DFT results

formula, symmetry, case, lab value, functional, remark, result
hexagonal diamond elemental silicon, -, -, -, LDA, -, lowest optical phonon at the zone centre (negative if imaginary) 99.33 cm⁻¹
CIn2O, P4/mmm, -, -, MACE-MPA-0 (machine-learned potential), -, lowest optical phonon at the zone centre (negative if imaginary) -44.02 cm⁻¹
inverse perovskite barium lithium hydride, -, -, -, PBEsol, -, lowest optical phonon at the zone centre (negative if imaginary) 293.0 cm⁻¹
CuFeI4, Cm, -, -, LDA, doubtful, lowest optical phonon at the zone centre (negative if imaginary) 21.86 cm⁻¹
rutile TiO2, P42/mnm, +2.4% uniaxial strain along [001], "unstrained TiO2 (rutile, P42/mnm): electronic permittivity 7.37 (weighted mean over directions), refractive index 2.76 (powder)", PBE, -, lowest optical phonon at the zone centre (negative if imaginary) -147.6 cm⁻¹; mean electronic relative permittivity 8.124; long-wavelength refractive index (mean over directions) 2.850
HfSSe, P-3m1, at 4 GPa, -, rev-vdW-DF2, -, lowest optical phonon at the zone centre (negative if imaginary) 30.47 cm⁻¹
WMoO6, Pm, "+2.4% uniaxial strain along [010], other dimensions held", -, rVV10, -, lowest optical phonon at the zone centre (negative if imaginary) 79.68 cm⁻¹
GeO4Zr, P-4m2, -, -, TPSS, -, lowest optical phonon at the zone centre (negative if imaginary) -90.89 cm⁻¹
copper indium ditelluride (CuInTe2), R-3m, -, -, PET-OMat-S (machine-learned potential), -, lowest optical phonon at the zone centre (negative if imaginary) 44.02 cm⁻¹
AlInN2, P3m1, "+1.5% biaxial strain in the (0001) plane, other dimensions held", -, PBE, -, lowest optical phonon at the zone centre (negative if imaginary) 147.5 cm⁻¹
Al2As3Ga2P, P-4m2, -0.5% biaxial strain in the (001) plane, -, r2SCAN, -, lowest optical phonon at the zone centre (negative if imaginary) 76.08 cm⁻¹; mean electronic relative permittivity 9.315; long-wavelength refractive index (mean over directions) 3.052
Ba2RuSnO6, P4/mmm, -, -, MACE-MPA-0 (machine-learned potential), -, lowest optical phonon at the zone centre (negative if imaginary) 77.12 cm⁻¹
Mg4S3Te, P3m1, -, -, PBEsol, -, lowest optical phonon at the zone centre (negative if imaginary) 38.65 cm⁻¹; mean electronic relative permittivity 4.638; long-wavelength refractive index (mean over directions) 2.154
LaNSc3, Pm-3m, -, -, PET-OMat-S (machine-learned potential), -, lowest optical phonon at the zone centre (negative if imaginary) 114.1 cm⁻¹
TiRhAl2, R-3m, -, -, PET-OMat-S (machine-learned potential), -, lowest optical phonon at the zone centre (negative if imaginary) 83.68 cm⁻¹
CoAg3Cu2, P4mm, -, -, EAM (force field), -, lowest optical phonon at the zone centre (negative if imaginary) 69.26 cm⁻¹
In3GaSb4, P-43m, -, -, LDA, doubtful, lowest optical phonon at the zone centre (negative if imaginary) 41.17 cm⁻¹
indium(II) telluride (InTe), -, "2D form, on the lattice of InSe", -, LDA, -, lowest optical phonon at the zone centre (negative if imaginary) 30.69 cm⁻¹
diamond (carbon), -, +1.5% biaxial strain in the (111) plane, "unstrained C (Fd-3m): electronic permittivity 5.7; unstrained C (diamond, Fd-3m): refractive index 2.42 (visible light); unstrained C (graphite, P63/mmc): size of the birefringence 0.5 (single crystal)", PBE, -, lowest optical phonon at the zone centre (negative if imaginary) 1240 cm⁻¹; mean electronic relative permittivity 5.910; long-wavelength refractive index (mean over directions) 2.431; birefringence (extraordinary less ordinary index) -0.041
zirconium silicon sulfide (ZrSiS), P4/nmm, "+2.4% biaxial strain in the (001) plane, other dimensions held", -, PBEsol, -, lowest optical phonon at the zone centre (negative if imaginary) 122.8 cm⁻¹
Al2AsP, R3m, -, -, PET-MAD-S 1.6 (machine-learned potential), -, lowest optical phonon at the zone centre (negative if imaginary) 89.86 cm⁻¹
Al2As2GaP, I-4m2, +3% biaxial strain in the (001) plane, -, PBE+D3(BJ), -, lowest optical phonon at the zone centre (negative if imaginary) 81.77 cm⁻¹
C2SiZr, P63mc, -, -, LDA, -, lowest optical phonon at the zone centre (negative if imaginary) 41.41 cm⁻¹
cubic perovskite potassium metatantalate, -, -3% biaxial strain in the (001) plane, -, r2SCAN, -, lowest optical phonon at the zone centre (negative if imaginary) -182.0 cm⁻¹
zirconium(III) nitride (ZrN), P63/mmc, +1.5% biaxial strain in the (0001) plane, -, PET-OMAD-S (machine-learned potential), -, lowest optical phonon at the zone centre (negative if imaginary) 166.3 cm⁻¹
Al8Cu3Ir, C2, -, -, MACE-MPA-0 (machine-learned potential), -, lowest optical phonon at the zone centre (negative if imaginary) 86.40 cm⁻¹
GeRu2Si, P21, -, -, PBE, -, lowest optical phonon at the zone centre (negative if imaginary) 131.6 cm⁻¹
SeTeW, P-3m1, -, -, r2SCAN+D3(BJ), -, lowest optical phonon at the zone centre (negative if imaginary) 22.19 cm⁻¹
BiS4SbSn, -, 2D form, -, PBEsol, -, lowest optical phonon at the zone centre (negative if imaginary) 35.31 cm⁻¹
CdTe3Zn2, I-4m2, +3% shear strain between [001] and [110], -, PBEsol, -, lowest optical phonon at the zone centre (negative if imaginary) 38.28 cm⁻¹
CdHgTe2, P3m1, at 4 GPa, -, MACE-MPA-0+D3(BJ) (machine-learned potential), -, lowest optical phonon at the zone centre (negative if imaginary) 10.99 cm⁻¹
C6Si5Sn, P3m1, -, -, SevenNet-0 (machine-learned potential), -, lowest optical phonon at the zone centre (negative if imaginary) 85.64 cm⁻¹